At the HSE06@PBE level, the (010) AlBN2 surface (Cm, No. 8) (d_slab = 8.1 Å) shows a theoretical smallest direct gap of 3.311 eV.

According to PBE+D3(BJ), a sheet of MoNbS4 (Cm, No. 8) (number of layers: 1) (remark: doubtful: the gap is so narrow that the bands may be crossed or inverted) has a theoretical smallest direct gap of 0.211 eV.

At the LDA level, IIn (Cmcm, No. 63) shows a theoretical smallest direct gap of 1.149 eV.

At the HSE06@PBE level, orthorhombic CdO3Sn shows a theoretical smallest direct gap of 2.147 eV. Measurements on it find an optical gap of 3.0 eV (at an unstated temperature).